- NaScBi$_{2}$O$_{6}$ in R3, rhombohedral, ε$_{biax}$ = +1.5% in the (0001) plane: SCAN0 calculated band gap 2.46 eV
- PbMgSnTe$_{3}$ in Imm2, orthorhombic: r2SCAN formation energy -0.56 eV per atom
- Zn4As2IBr in I-4, +1.6% biaxial strain in the (100) plane: evGW0@r2SCAN calculated smallest direct gap 2.423 eV
- Ga$_{5}$AlAs$_{4}$Sb$_{2}$ in Pmm2, orthorhombic, lattice parameters set to Ga$_{5}$AlP$_{4}$Sb$_{2}$ values: PBEsol lowest optical phonon at the zone centre (negative if imaginary) 42.84 cm⁻¹
- Hg2Be4S3Se3 in P3m1: PBEsol bulk modulus 71 GPa
- SrPtSn in P4/nmm, tetragonal: HSE06 density of states within about 0.2 eV of the Fermi level 0.517 states/eV per atom
- ZnAl$_{4}$As$_{4}$S in R3m, rhombohedral, ε$_{biax}$ = +0.8% in the (0001) plane: PBEsol (remark: doubtful) mean electronic relative permittivity 8.909, long-wavelength refractive index (mean over directions) 2.985
- Cd4MgTe5 in Imm2: PET-MAD-S 1.6 (machine-learned potential) bulk modulus 37 GPa
- GeP in I4mm, tetragonal, lattice parameters set to SnP values: r2SCAN density of states within about 0.2 eV of the Fermi level 0.280 states/eV per atom, mean Fermi velocity 11.96 10⁵ m/s
- MoNiCu$_{2}$ in P4mm, tetragonal: r2SCAN+rVV10 formation energy 0.08 eV per atom
- Rb$_{3}$K$_{3}$OSe$_{2}$ in Fmm2, orthorhombic: LDA formation energy -1.14 eV per atom
- CaZrSiGeO7 in P1: HSE06+BSE binding energy of the lowest direct exciton 1.028 eV, energy of the lowest bright exciton 5.434 eV, refractive index at 589 nm with excitons 1.918
- Na$_{2}$AgPO$_{4}$ in I$\bar{4}$2m, tetragonal: r2SCAN+D3(BJ)-ATM electron effective mass 0.47 electron masses
- CsLiTe in P4/nmm, tetragonal: LDA lowest optical phonon at the zone centre (negative if imaginary) 49.31 cm⁻¹
- BiSAt in P21/m, +4.5% uniaxial strain along [100]: LDA (remark: without LO-TO splitting) highest zone-center phonon 248 cm⁻¹
- Sr$_{2}$Ir$_{2}$AlSi in P4mm, tetragonal, ε$_{biax}$ = -1.5% in the (001) plane: PBEsol density of states within about 0.2 eV of the Fermi level 0.529 states/eV per atom, energy relative to the unstrained cell 6.287 meV/atom, mean in-plane stress, positive in tension -2.886 GPa
- BNbO$_{4}$ in I$\bar{4}$, tetragonal: LDA+U volume 18.1 Å³ per atom; vs measured: BNbO4 (I41/amd): volume 8.81 Å³/atom (diffraction)
- YCuSnSe$_{2}$S in Cc, monoclinic: PBEsol (remark: doubtful) mean electronic relative permittivity 11.84, long-wavelength refractive index (mean over directions) 3.440
- Ga2AlN3 in P3m1, +1% uniaxial strain along [0001]: DD-r2SCANH calculated smallest direct gap 4.049 eV; vs measured: Ga2AlN3 (alloy, P63mc): band gap 4.09 eV (film, photoluminescence peak)
- Li$_{3}$RhO$_{4}$ in Cmmm, orthorhombic: HSE06 longest distance from Li to its first shell of neighbours 2.196 Å
- In3Al2P3Sb2 in R3m: PBEsol (remark: without LO-TO splitting) highest zone-center phonon 421 cm⁻¹
- CaIn$_{3}$ in Fm$\bar{3}$m, cubic: PET-OMAD-S (machine-learned potential) formation energy -0.25 eV per atom
- Ti3Au in P4/mmm, -1% biaxial strain in the (001) plane: PBEsol density of states within about 0.2 eV of the Fermi level 1.017 states/eV per atom, mean Fermi velocity 2.060 10⁵ m/s, energy relative to the unstrained cell 0.933 meV/atom, mean in-plane stress, positive in tension -0.811 GPa
- NiSi in P4/nmm, tetragonal: PET-OMat-S (machine-learned potential) lowest optical phonon at the zone centre (negative if imaginary) 181.7 cm⁻¹
- HfZrSnSe$_{6}$ in P312, trigonal: HSE06+D3(BJ) electron effective mass 0.35 electron masses
- SiO$_{2}$ in P6$_{3}$22, hexagonal: AM05 lowest optical phonon at the zone centre (negative if imaginary) -48.73 cm⁻¹
- Ir$_{2}$BiSbP$_{2}$ in P2$_{1}$, monoclinic: r2SCAN mean distance from Sb to its 4 nearest neighbours 2.680 Å, mean distance from Bi to its 4 nearest neighbours 2.718 Å
- TiTaRuAl$_{5}$ in P4/mmm, tetragonal: PBEsol bulk modulus 144 GPa
- Ti$_{2}$HgCl$_{4}$ in C2/m, monoclinic, at a pressure of 1 GPa: HSE06+D3(BJ) calculated smallest direct gap 0.899 eV
- CsAuMnTe2 in Cmme: PBEsol (remark: not the ground state) calculated band gap 0.35 eV
- Al$_{3}$BP$_{4}$ in P6$_{3}$mc, hexagonal: WC (remark: doubtful: it includes the strain energy of another functional's geometry) energy of mixing from BP and AlP in the P63mc structure 128.0 meV/atom
- Mg$_{2}$Cd$_{2}$Zn$_{2}$Se$_{5}$S in C2, monoclinic: PBEsol longitudinal speed of sound in a polycrystal 4.172 km/s, transverse speed of sound in a polycrystal 2.006 km/s, elastic Debye temperature 230.1 K